DFT results

When Zr3Se2Te4 in P-3m1 is calculated with rVV10 (remark: without LO-TO splitting), the top zone-centre optical mode is 226 cm^-1.

Experimentally, CO2 (alpha-CO2 (cubic), Pa-3) has a highest zone-centre phonon of 2344 cm⁻¹ (film, 65 K, infrared transmission spectroscopy). When CO2 in P42/mnm (at 1 GPa) is calculated with LDA (remark: without LO-TO splitting), the top zone-centre optical mode is 2391 cm^-1.

When AgCu4PtSn2 in Pmm2 is calculated with PET-OMat-S (machine-learned potential) (remark: without LO-TO splitting), the top zone-centre optical mode is 196 cm^-1.

When Mn4Hg2S5Se in P3m1 is calculated with PET-OMat-S (machine-learned potential) (remark: without LO-TO splitting), the top zone-centre optical mode is 298 cm^-1.

When In2HfC in P63/mmc is calculated with PET-OMAD-S (machine-learned potential) (remark: doubtful: it relaxed to a cell whose proportions differ from the given one's by over 8%; without LO-TO splitting), the top zone-centre optical mode is 517 cm^-1.

When MoRh8 in I4/mmm is calculated with PET-OMAD-S (machine-learned potential) (remark: without LO-TO splitting), the top zone-centre optical mode is 245 cm^-1.

We ran PET-OMat-S (machine-learned potential) on V2W4C3N3 in P3m1 (remark: without LO-TO splitting) and found that its top zone-centre optical mode is 737 cm^-1.

When Hf2TaTiO8 in C222 is calculated with PET-OMat-S (machine-learned potential) (remark: without LO-TO splitting), the top zone-centre optical mode is 807 cm^-1.

When Zr4C2TeSe in P-6m2 is calculated with GGA-PBEsol (remark: without LO-TO splitting), the top zone-centre optical mode is 548 cm^-1.

When YPb3 in Pm-3m is calculated with PET-MAD-S 1.6 (machine-learned potential) (remark: without LO-TO splitting), the top zone-centre optical mode is 114 cm^-1.

When K5PdAgO2 in P4/mmm is calculated with MACE-MPA-0 (machine-learned potential) (remark: without LO-TO splitting), the top zone-centre optical mode is 420 cm^-1.

We ran PET-MAD-S 1.6 (machine-learned potential) on Mo3Au2 in I4/mmm (remark: without LO-TO splitting) and found that its top zone-centre optical mode is 221 cm^-1.

We ran HSE on Ba6MgLi in I4/mmm (remark: without LO-TO splitting) and found that its top zone-centre optical mode is 201 cm^-1.

When SrV10O15 in Cmce (+3% uniaxial strain parallel to [010]) is calculated with MACE-MPA-0 (machine-learned potential) (remark: without LO-TO splitting), the top zone-centre optical mode is 529 cm^-1.

We ran rVV10 on C4F6 in R-3m (+1% biaxial strain in the (0001) plane) (remark: without LO-TO splitting) and found that its top zone-centre optical mode is 2316 cm^-1.

When ZrNbC2 in P-3m1 is calculated with HSE (remark: without LO-TO splitting), the top zone-centre optical mode is 710 cm^-1.

We ran EAM (force field) on Co4Ag3 in I4/mmm (remark: without LO-TO splitting) and found that its top zone-centre optical mode is 259 cm^-1.

We ran PET-MAD-S 1.6 (machine-learned potential) on Cd3SeTe2 in I-4m2 (constrained to the Hg3SeTe2 lattice) (remark: without LO-TO splitting) and found that its top zone-centre optical mode is 161 cm^-1.

We ran PET-OMAD-S (machine-learned potential) on Pd6CdSb in P4/mmm (remark: without LO-TO splitting) and found that its top zone-centre optical mode is 204 cm^-1.

We ran SevenNet-0 (machine-learned potential) on Cr2Te3 in R-3 (remark: without LO-TO splitting) and found that its top zone-centre optical mode is 198 cm^-1.

We ran r²SCAN on MnRu in Pm-3m (on the lattice of MnFe) (remark: without LO-TO splitting) and found that its top zone-centre optical mode is 295 cm^-1.

We ran GGA-PBEsol on ScRuCuSn in F-43m (remark: without LO-TO splitting) and found that its top zone-centre optical mode is 238 cm^-1.

We ran HSE on Ba2PtCuSb2 in P-6m2 (remark: without LO-TO splitting) and found that its top zone-centre optical mode is 178 cm^-1.

We ran MACE-MPA-0 (machine-learned potential) on V4Mn3 in R-3m (remark: without LO-TO splitting) and found that its top zone-centre optical mode is 266 cm^-1.